First-principles data

When Rh<sub>3</sub>Ca<sub>2</sub>As<sub>3</sub> (001) (No. 71) is calculated with the study of adsorption in BEEF-vdW (on RPBE's structures), the spread of the adsorption energy of CO over BEEF-vdW's ensemble is 0.16 eV.
When Cu<sub>4</sub>Sc<sub>3</sub>Ge<sub>4</sub> (121) (No. 71) is calculated with r2SCAN (remark: on (121), next to Cu and Sc), the energy of CH4's fragments side by side in r2SCAN is 0.09 eV.
When Mg2FeAlTi2(PO4)6 (R3) is calculated with r2SCAN+U (remark: the magnetic order is undecided), the magnetic moment is 0.14 μB/atom.
When sodium lutetium sulfide (No. 166) is calculated with G0W0 from r2SCAN, before the exciton, the calculated band gap by G0W0, before the exciton is 4.01 eV.
We ran HSE06, as a correction to r2SCAN+rVV10 on the (1-11) surface of Cu2ZnSiTeS3 (P1) and found that its ionisation energy by HSE06 is 6.01 eV and its electron affinity by HSE06 at the most stable face is 3.58 eV.
We ran r2SCAN on YCoAsO (P4/nmm) and found that its volume is 15.3 Å³/atom.
When TiPbO<sub>4</sub> (No. 85) is calculated with G0W0 from r2SCAN (with r2SCAN's spin-orbit coupling added), the calculated least direct gap by G0W0 with spin-orbit coupling is 3.14 eV and the calculated excess of the least direct gap over the band gap by G0W0 with spin-orbit coupling is 0.00 eV.
We ran RPBE on the (010) surface of Sr2Ga3 (Cmcm) (remark: on (010), next to Sr) and found that its barrier to splitting gaseous H2 in RPBE is 0.457 eV and its transition-state energy for splitting H2 in RPBE is 0.46 eV.
When interstitial Cl in SiP2O7 (P63/m) is calculated with the study of a defect (r2SCAN, against HSE06's band edges), the defect's formation energy in mid-gap, under the growth that favours it is 2.70 eV and the interstitial's formation energy in mid-gap, from its element is 1.50 eV.
When orthorhombic MgSiN2 (Pna21) is calculated with HSE06, the calculated band gap is 5.57 eV. In experiments on it, the band gap is 5.6 eV (wurtzite-type superstructure, orthorhombic, powder, X-ray absorption and emission spectroscopy).
We ran evGW0 from r2SCAN on FeSi-type RuGe and found that its least direct gap by evGW0 is 0.44 eV. As measured, it has a band gap of 0.15 eV (B20 cubic, ceramic, electrical resistivity).
We ran r2SCAN on SnNb16V15O80 (Cm) and found that its density is 3.26 g/cm³, its energy above competing phases is 27 meV/atom, its cohesive energy is 6.26 eV/atom and its states at Fermi level is 0.15 per eV per atom.
We ran r2SCAN on Cu<sub>3</sub>La<sub>4</sub>O<sub>4</sub>S<sub>4</sub> (No. 121) and found that its volume is 17.8 Å³/atom.
When La4TcSi5O18 (P1) is calculated with r2SCAN, the magnetic moment is 0.04 μB/atom.
We ran HSEsol on silver copper sulfide (No. 63) and found that its formation energy is -0.22 eV/atom.
When Mg<sub>6</sub>Se<sub>5</sub>S (131) (No. 12) is calculated with r2SCAN, the ionization potential is 5.60 eV.
We ran r2SCAN on CuZr<sub>4</sub>N<sub>2</sub> (No. 63) and found that its density is 7.08 g/cm³, its energy above competing phases is -6 meV/atom, its cohesive energy is 6.42 eV/atom and its states at Fermi level is 0.40 per eV per atom.
When AuBe5-type Ni<sub>5</sub>U is calculated with r2SCAN, the largest atomic moment is 0.81 μB, the magnetisation is 0.02 T, the size of the spin polarisation at Fermi level is 68 % and the lead of parallel spins over the best other order is 11.1 meV per magnetic atom.
When In<sub>4</sub>NiSr (No. 63) is calculated with r2SCAN+rVV10, the formation energy is -0.40 eV/atom.
When the (131) surface of ZrTi2Ge (Cmcm) is calculated with r2SCAN+rVV10, the work function is 4.34 eV.
We ran r2SCAN+rVV10 on Na2W2O7 (Cmc21) and found that its volume is 12.3 Å³/atom. Measurements on Na2W2O7 (Cmce) find a volume of 14.36 Å³/atom (diffraction).
When SnCa<sub>3</sub>Te<sub>4</sub> (No. 123) is calculated with r2SCAN+rVV10, the elongation of the equilibrium shape is 1, the flatness of the equilibrium shape is 1.06, the share of the equilibrium shape on its main form of face is 58 %, the mean surface energy of the equilibrium shape is 0.416 J/m², the formation energy of a 5 nm particle is -1.383 eV per atom and the sphericity of the equilibrium shape is 0.82.
We ran r2SCAN on a dilute La solute in Zr2Co3Ga (P63/mmc) and found that its heat of solution of La is 0.92 eV, its heat of solution of La at saturation is 1.40 eV and its change of volume by one atom of La is 8.5 Å³.
We ran HSE06 on MgSc2Te4 (C2/m) and found that its formation energy is -1.31 eV/atom.
When K4ZnAs2 (R-3m) is calculated with r2SCANh, the calculated least direct gap is 1.60 eV, the calculated band gap with spin-orbit coupling is 1.53 eV, the density is 2.42 g/cm³ and the energy above competing phases is -63 meV/atom.
When C40 niobium digermanide (0001) is calculated with r2SCAN, the work function is 4.30 eV.
When NbCuS<sub>2</sub> (No. 194) is calculated with r2SCAN, the formation energy is -0.92 eV/atom.
We ran r2SCAN+rVV10 on Hg<sub>2</sub>CuBSe<sub>4</sub> (No. 82) and found that its calculated least direct gap is 0.06 eV.
When Rb<sub>2</sub>SbBr<sub>5</sub> (No. 107) is calculated with r2SCAN+rVV10, the density is 3.96 g/cm³, the energy above competing phases is 27 meV/atom and the cohesive energy is 2.83 eV/atom.
When Ag2MgSiS4 (I-4) is calculated with r2SCAN, the volume is 21.6 Å³/atom.
We ran r2SCAN on the (01-11) surface of La2O2Se (P-3m1) (remark: on (01−11), next to La and O) and found that its barrier to splitting gaseous H2 in r2SCAN is 0.74 eV, its barrier to splitting adsorbed H2 in r2SCAN is 0.82 eV, its transition-state energy for splitting H2 in r2SCAN is 0.74 eV and its energy of H2's fragments side by side in r2SCAN is 0.63 eV.
When CuPd<sub>2</sub>Ca (116) (No. 139) is calculated with r2SCAN, the surface energy is 0.90 J/m2.